Crystal & Symmetry & System & Theory & Remark & Result & observed \\
\hline
ordered Mg$_{0.25}$Zn$_{0.75}$Se & P3m1, No. 156 & - & r2SCAN+D4 & - & E$_{form}$ -1.0 eV/atom & - \\
C2F3N & Cmc21 & at 3 GPa & r2SCAN+D3(BJ) & - & conduction-band effective mass 2.07 mₑ & - \\
Ni$_{3}$Ag$_{3}$Sn$_{2}$ & P4mm, No. 99 & biaxially strained by -3.6% in the (001) plane, cell otherwise fixed & GGA-PBEsol & - & density of states within about 0.2 eV of the Fermi energy 0.558 states/eV per atom; half-trace of the in-plane stress tensor (compression negative) -12.46 GPa & - \\
ZrNb3WN5 & Imm2 & - & GGA-PBEsol & - & density of states within about 0.2 eV of the Fermi energy 0.319 states/eV per atom & - \\
In2CoNiBi2 & R3m & - & MACE-MPA-0 (machine-learned potential) & - & E$_{form}$ 0.0 eV/atom & - \\
B20 CrGe & P213 & -0.75% uniaxial strain along [111] & rev-vdW-DF2 & - & calculated band-gap energy 0.0 eV & - \\
Nb$_{2}$VW & P4/mmm, No. 123 & - & RPA@r2SCAN & doubtful: it includes the strain energy of another functional's geometry & E$_{form}$ 0.0 eV/atom & - \\
C$_{4}$H$_{8}$N$_{10}$O$_{8}$ & P-1, No. 2 & +1.6% isotropic strain within the (010) plane & r2SCAN+D3(BJ) & - & first-shell C bond distance (max.) 1.444 angstrom; out-of-plane strain ε$_{⊥}$ for the (010) orientation -1.435 % & - \\
Pt$_{2}$Pd$_{3}$Cu & P4/mmm, No. 123 & - & EAM (force field) & - & bulk modulus B 200 GPa & - \\
AgRu & Pm-3m & - & LDA & doubtful: it includes the strain energy of another functional's geometry & E$_{form}$ 0.9 eV/atom & - \\
C$_{17}$H$_{22}$B$_{10}$ & P-1, No. 2 & at 1 GPa & r2SCAN+D3(BJ) & - & cell volume per atom 8 Å³ per atom & C17H22B10 (P-1) at ambient pressure: volume 9.63 Å³/atom (293 K, diffraction) \\
PtAg$_{15}$ & P-6m2, No. 187 & - & r²SCAN & - & E$_{form}$ 0.0 eV/atom & - \\
SnSiGeO6 & P1 & +0.8% biaxial strain in the (010) plane & WC & doubtful & hole effective mass m$_{h}$* harmonically averaged over directions 3.965 mₑ & - \\
Ag$_{7}$In & Pmmm, No. 47 & - & r²SCAN & - & density of states within about 0.2 eV of the Fermi energy 0.250 states/eV per atom & - \\
Sc$_{3}$Pd$_{2}$Al$_{3}$Ga & P-6, No. 174 & - & HSE06 & - & calculated band-gap energy 0.0 eV & - \\
TaNbVWTe$_{8}$ & Cm, No. 8 & biaxially strained by +4.5% in the (100) plane, cell otherwise fixed & HSE06 & - & net magnetic moment μ 0.2 μB per atom & - \\
Sn$_{3}$As$_{2}$Se$_{6}$ & P-3, No. 147 & - & HSE06 & - & calculated min. direct gap 0.760 eV & - \\
Sc3GeN2 & P63/mmc & at 6 GPa & GGA-PBEsol & - & spectral reflectance at 589 nm 50.52 %; optical constant n at 589 nm 2.816; Im(ñ) at 589 nm 2.864; optical constant n at 193 nm 1.973; Im(ñ) at 193 nm 1.908 & - \\
Pd$_{2}$PtC$_{2}$ & C2, No. 5 & -4.5% isotropic strain within the (010) plane & r²SCAN & - & cell volume per atom 12 Å³ per atom & - \\
iron antimonate & I4$_{1}$md, No. 109 & lattice fixed to that of FeBiO$_{4}$ & GGA-PBEsol & - & density of states within about 0.4 eV of the Fermi energy 0.276 states/eV per atom; largest single-site spin moment (m$_{max}$) 2.725 Bohr magnetons & - \\
Rb$_{2}$LaLuTe$_{4}$ & P2/m, No. 10 & - & MS1 & - & hole effective mass m$_{h}$* harmonically averaged over directions 0.434 mₑ & - \\
MgLi$_{2}$GeSe$_{4}$ & I-42m, No. 121 & - & N12 & - & calculated min. direct gap 1.750 eV & - \\
ordered PtSi$_{0.25}$Ge$_{0.75}$ & Pm, No. 6 & - & revTPSS & - & density of states within about 0.2 eV of the Fermi energy 0.248 states/eV per atom & - \\
niobium oxytribromide & Aem2, No. 39 & - & PET-OMat-S+D3(BJ) (machine-learned potential) & - & cell volume per atom 31 Å³ per atom & - \\
Ti2ZnBr4 & C2/m & - & r2SCAN+rVV10 & doubtful: the gap is so narrow that the bands may be inverted & hole effective mass m$_{h}$* harmonically averaged over directions 1.135 mₑ & - \\
Y2ZnAl & P4/mmm & - & r²SCAN & - & cell volume per atom 23 Å³ per atom & - \\
CaSrSTe & R3m, No. 160 & - & r²SCAN & - & bulk modulus B 45 GPa & - \\
C$_{6}$H$_{2}$Br$_{2}$N$_{2}$O & P2$_{1}$2$_{1}$2$_{1}$, No. 19 & - & TASK & doubtful & hole effective mass m$_{h}$* harmonically averaged over directions 5.920 mₑ & - \\
galena (lead sulfide) & - & +1% isotropic strain within the (110) plane & PET-MAD-S 1.6 (machine-learned potential) & - & ΔE vs. the undeformed cell 1.629 meV per atom; half-trace of the in-plane stress tensor (compression negative) 0.950 GPa & - \\
Pt$_{5}$Ga$_{3}$ & Pbam, No. 55 & uniaxially strained by -3% along [001], zero transverse strain & r²SCAN & doubtful & ΔE vs. the undeformed cell 13.05 meV per atom & - \\
plutonium triiodide & - & isolated sheet & HSE06 & - & ionization potential 6.1 eV & - \\
ordered In$_{0.75}$Ga$_{0.25}$P & R-3m, No. 166 & at 3 GPa & HSE06 & doubtful & density of states within about 0.2 eV of the Fermi energy 0.352 states/eV per atom & - \\